Simulation summary

* orthorhombic germanium monosulfide in Pnma: GW (G₀W₀@PBE) calculated smallest valence-to-conduction band gap at the same k-point 1.503 eV [experiment: smallest direct gap = 1.6 eV (single crystal, room-temperature absorption)]
* rhombohedral BiFeO3 in R3c, -0.75% biaxial strain in the (0001) plane: SevenNet-0 (machine-learned potential) strain energy Es 0.915 meV/atom, half-trace of the in-plane stress tensor (compression negative) -1.532 GPa
* GaIn3Te2S2 in P3m1: r²SCAN+D3(BJ) harmonic mean of the directional hole effective masses 0.342 m_0
* Si3Ge2Sn in P3m1, +1% biaxial strain in the (0001) plane: r2SCAN meta-GGA strain energy Es 2.405 meV/atom, half-trace of the in-plane stress tensor (compression negative) 1.729 GPa
* iridium cobalt nickel silicide (IrCoNi2Si4) in Pm: DFT (PBEsol) shortest Si–X distance (X in the first shell) 2.246 angstrom, maximum distance from Si to its first-shell neighbors 2.703 angstrom
* Co6Zn5Al2 intermetallic in P63/mmc: DFT (PBE) total magnetic moment per atom 0.00 μ_B/atom
* Pt2Mo-type Ni2V, +2% uniaxial strain parallel to [100]: DFT (PBEsol) frequency of the lowest Γ-point optical mode (negative values denote imaginary frequencies) 194.3 cm-1
* In6PAs5 in P3m1: GFN1-xTB (tight binding) volume per atom 27.8 Å³/atom
* GeSnO4 in F-43m: r2SCAN meta-GGA CBM effective mass 0.32 m_0
* GeSi9 in I-4, biaxially strained by -2.4% in the (001) plane: GFN1-xTB (tight binding) calculated Eg 0.31 eV
* TiMoS2Se2 in P3m1: optB88-vdW (remark: doubtful: it includes the strain energy of another functional's geometry) ΔHf -0.97 eV per atom
* AuLi intermetallic in P63/mmc: DFT (PBE) volume per atom 19.1 Å³/atom
* Al2CO (aluminum monoxycarbide) in P-6m2: r2SCAN meta-GGA ΔHf -1.39 eV per atom
* MoSeTe, 2D sheet, biaxial strain ε∥ = +3%: DFT (PBEsol) mean nearest-neighbour distance 2.631 angstrom, thickness d from the bottommost to the topmost atom 4.098 angstrom, shortest Se–X distance (X in the first shell) 2.592 angstrom, maximum distance from Se to its first-shell neighbors 2.653 angstrom
* Se (selenium) in P3121: DFT-LDA volume per atom 22.9 Å³/atom [experiment: volume = 27.10 Å³/atom (diffraction)]
* tetragonal BTO in P4mm: SevenNet-0 (machine-learned potential) volume per atom 13.6 Å³/atom [experiment: volume = 12.85 Å³/atom (diffraction)]